crystal; symmetry; functional; result; experimental value
KZrF5; I-4m2; r²SCAN; "density 2.53 g/cm3; signed distance to the hull of all other phases (positive above) 106 meV atom⁻¹; energy of cohesion 5.30 eV per atom"; -
ScPdAs; P-62m; r2SCAN, at 300 K with vibrations; r2SCAN volume at 300 K including vibrational effects 17.38 Å³ per atom; -
Be₁₃Cu₂Sc₃; P6/mmm, No. 191; PBE; heat of formation -0.18 eV per atom; -
Mn₃KAsS₂; Immm, No. 71; r²SCAN; heat of formation -0.97 eV per atom; -
Zn2(BO3)Br; R-3c; HSE06; calculated smallest direct band-gap energy Eg,dir 4.77 eV; -
B20 GaPd; -; the RPA on formation and cohesion (on PBEsol's orbitals); "formation energy from exact exchange plus RPA correlation (EXX+RPA) -0.73 eV per atom; RPA atomization energy per atom 3.82 eV per atom"; formation enthalpy -143 kJ/mol (give or take 0.024, by high-temperature direct synthesis calorimetry)
NaRhS2; P63/mmc; r2SCAN+rVV10; "density 4.45 g/cm3; signed distance to the hull of all other phases (positive above) 23 meV atom⁻¹; energy of cohesion 4.19 eV per atom"; -
TlS; R-3m; HSE06; calculated band gap Eg 0.00 eV; optical gap 1.0 eV (α-NaFeO2 type, normal conditions, approximate, optical absorption)